DFT results

With MACE-MPA-0 (machine-learned potential), we obtain for ordered Sr0.5Ca0.5O in P-3m1 (P-3m1 ordering, 25% unlike pairs) a volume of 16 Å^3/atom.
With r2SCAN+rVV10, we obtain for SiBiTe3 in P21/m a volume of 31 Å^3/atom.
With DFT-r2SCAN, we obtain for RuCo2GeSi2 in Amm2 (uniaxial [001] strain of +1%) a volume of 12 Å^3/atom.
With DFT-r2SCAN, we obtain for K2Na2PoTe in P4/nmm a volume of 36 Å^3/atom.
Calculations on Ti6RuTeSe in P-62m with DFT-PBEsol yield a volume of 16 Å^3/atom.
Calculations on Xe in P63/mmc (at p = 8 GPa) with rVV10 yield a volume of 37 Å^3/atom.
Calculations on PtSnMoTe6 in P3m1 with r2SCAN+rVV10 yield a volume of 28 Å^3/atom.
With r2SCAN+rVV10, we obtain for hcp Ni in P63/mmc a volume of 10 Å^3/atom. In experiments on Ni (Fm-3m), the volume is 10.94 Å³/atom (293 K, diffraction).